First-principles data

We ran DFT-r2SCAN on a tin-on-silicon substitution (Sn_Si) in MnP-type PtSi (dopant: Sn, 12.5%) and found that its lattice parameter along the a axis is 5.728 Å, its b is 3.641 Å, its cell parameter along the c axis is 6.020 Å, its doped-site bond distance d_avg, averaged over the 8 nearest neighbours is 2.754 Å and its relative change in volume per atom is 4.096 %.

When the (001) surface of rutile GeO2 (space group P42/mnm) (4.4 Å film) is calculated with DFT-PBEsol, the E_vac − E_VBM is 6.8 eV.

When HfSb6Sr (space group P4/mmm, No. 123) is calculated with PET-OMat-S (machine-learned potential), the elastic stiffness constant C11 is 66.94 GPa, the elastic stiffness constant C12 is 54.67 GPa, the elastic stiffness constant C13 is 45.25 GPa, the elastic stiffness constant C33 is 70.56 GPa, the elastic stiffness constant C44 is 12.90 GPa and the highest phonon frequency at q = 0 for the cell used in the calculation is 114.6 cm-1.

We ran PBE+D3(BJ) on ordered Ge0.5Si0.5O2(100) (space group P2_1, No. 4) (film thickness 13.2 Å) and found that its E_vac − E_CBM is 5.8 eV.

We ran PET-OMAD-S (machine-learned potential) on ordered Si0.5Ge0.5(11-20) (space group R-3m, No. 166) (hydrogen-terminated film, 3.9 Å thick) and found that its surface energy referenced to the bulk and molecular H2 is 0.211 J m-2.

When a selenium-on-arsenic substitution (Se_As) (next to 1 Ga and 3 In) in As2Ga2InP (space group P3m1, No. 156) (dopant: Se, 25%) is calculated with DFT-HSE06 (remark: doubtful), the total magnetic moment per cell is 0.492 Bohr magnetons and the max. atomic spin moment ms is 0.070 Bohr magnetons.

We ran SCAN on Sn substituting for As in KNa2AsO4 (space group I-42m) (1 in 4) and found that its total magnetic moment per cell is 1 Bohr magnetons and its max. atomic spin moment ms is 0.190 Bohr magnetons.

When the (11-20) surface of PtCuAl3 (space group P3m1) (6.4 Å film) is calculated with DFT (LDA), the electronic density of states near the Fermi level (within about 0.2 eV) is 0.338 states/eV per atom.

When a zinc-on-bismuth substitution (Zn_Bi) (site 2 of 2) in AgBi3Na2S6 (space group P-1, No. 2) (sublattice concentration 1/6) is calculated with AM05, the theoretical largest spacing between adjacent energy levels near the Fermi level is 1.113 eV and the theoretical energy separation between the highest filled and lowest empty states is 0.000 eV.

We ran DFT-PBE on the (001) surface of FeB (space group Pnma) (7.9 Å film) (remark: doubtful: it includes the strain energy of another functional's geometry) and found that its E_surf is 2.7 J m-2.

We ran DFT-PBE on an yttrium-on-hafnium substitution (Y_Hf) (next to 6 Si and 4 Ta) in HfSiTa (space group Amm2, No. 38) (dopant: Y, 25%) (remark: doubtful: the average over energy may be far from the value at the Fermi level itself, and can even change the other way) and found that its electronic density of states near the Fermi level (within about 0.4 eV) is 0.678 states/eV per atom.

When Mn2NbO7V (space group Cm, No. 8) is calculated with MACE-MPA-0 (machine-learned potential), the V/N is 14 A^3/atom.

We ran PET-MAD-S 1.6+D3(BJ) (machine-learned potential) on ordered MoSe1.5Te0.5 (space group Pmc2_1, No. 26) and found that its bulk modulus B0 is 42 GPa.

We ran PBE+D3(BJ) on a 2D slab of Cd2Cl6Hg (space group C2/m, No. 12) (2 monolayers) and found that its average distance from each atom to its closest neighbor is 2.662 Å, its out-of-plane distance between the outermost atoms is 8.848 Å and its mean spacing of neighbouring layers is 5.896 Å.

We ran DFT (LDA) on NiAg2Al3 (space group P4/mmm) (remark: doubtful: it includes the strain energy of another functional's geometry) and found that its heat of formation is -0.3 eV/atom.

We ran DFT-r2SCAN on a neutral H interstitial in HfZrTi2O8 (space group P2) (36-atom cell) (remark: doubtful) and found that its total magnetic moment per cell is 0.477 Bohr magnetons and its max. atomic spin moment ms is 0.091 Bohr magnetons.

In the lab, S2W (R3m) shows an ionisation energy of 5.74 eV (film, 1 layer). We ran DFT (LDA) on a 2D slab of S2W (space group P6_3/mmc, No. 194) (number of layers: 1) and found that its E_vac − E_VBM is 5.9 eV.

When ordered Si0.5Sn0.5 (space group Pmma, No. 51) is calculated with DFT (LDA), the V/N is 26 A^3/atom.

When a 2D slab of GaS (space group P-6m2, No. 187) (2 monolayers) is calculated with r2SCAN+rVV10, the electron effective mass is 0.51 mₑ.

We ran LDA+SOC on ordered AlS0.5Se0.5 (space group P-6m2, No. 187) and found that its electron effective mass is 0.48 mₑ.

When ordered Sn0.75Ge0.25C (space group Pm, No. 6) is calculated with DFT-PBE, the mean Ge–neighbor distance (3 nearest neighbors) is 2.105 Å and the mean Sn–neighbor distance (3 nearest neighbors) is 2.212 Å.

When Al2GaP3(11-20) (space group P3m1, No. 156) (film thickness 3.9 Å) is calculated with DFT-PBE, the E_surf is 0.7 J m-2.

When a 2D slab of AsB (space group P6_3/mmc, No. 194) (number of layers: 1) is calculated with DFT (LDA), the E_vac − E_CBM is 4.4 eV.

When a neutral sodium-on-aluminum antisite (Na_Al) in alpha-AlNaO2 (+1.2% biaxial epitaxial strain on (0001) (ordered-phase indexing), 28-atom simulation cell) is calculated with r2SCAN+rVV10, the theoretical largest spacing between adjacent energy levels near the Fermi level is 5.211 eV and the theoretical energy separation between the highest filled and lowest empty states is 0.000 eV.

Experiment gives H2NiO2 (P-3m1) an optical gap of 3.7 eV (approximate, p-type, discharged electrode material, optical absorption). When a neutral Ni vacancy in H2NiO2 (space group P-3m1) (under +0.75% of biaxial strain in the (0001) plane, 45-atom cell) is calculated with DFT-PBEsol, the theoretical largest spacing between adjacent energy levels near the Fermi level is 0.311 eV and the theoretical energy separation between the highest filled and lowest empty states is 0.000 eV.

We ran DFT-PBE on the (10-10) surface of FeBC (space group P63mc) (7.1 Å film) and found that its WF is 4.2 eV.

We ran PBE+D3 on a neutral cadmium monovacancy (V_Cd) (next to 2 S and 4 Se) in ordered CdS0.5Se0.5 (space group P4/mmm, No. 123) (32-atom supercell, referenced to the pure elements) (remark: doubtful: it includes the strain energy of another functional's geometry) and found that its E_form is 2.4 eV.

We ran AM05 on a neutral mercury monovacancy (V_Hg) (site 3 of 3) in ordered Hg2Sn0.5Ge0.5Se4 (space group C2, No. 5) (28 atoms/cell) and found that its theoretical largest spacing between adjacent energy levels near the Fermi level is 0.399 eV and its theoretical energy separation between the highest filled and lowest empty states is 0.399 eV.

We ran DFT-PBEsol on Al4HfMgN6 (space group Cm, No. 8) and found that its lattice parameter along the a axis is 5.625 Å, its b is 9.765 Å, its cell parameter along the c axis is 5.010 Å, its ρ_calc is 4.764 g cm⁻³, its average distance from each atom to its closest neighbor is 1.913 Å and its mean Mg–neighbor distance (4 nearest neighbors) is 2.111 Å.

Measurements on SSeSn (alloy, P-3m1) find a band gap of 1.59 eV (nanostructure, diffuse reflectance). When a 2D slab of Janus SSeSn (space group P3m1, No. 156) (number of layers: 1) is calculated with HSEsol, the theoretical energy gap is 1.6 eV.

When In substituting for Co in CoF2 (space group P42/mnm) (under -1.6% of biaxial strain in the (001) plane, 1 in 8) is calculated with DFT-PBEsol, the substitution energy is -1.1 eV.

When a neutral N vacancy (next to 1 Ge) in MgGeN2 (space group P3m1) (36-atom cell, from the pure elements) is calculated with MACE-MPA-0 (machine-learned potential), the E_form is 1.1 eV.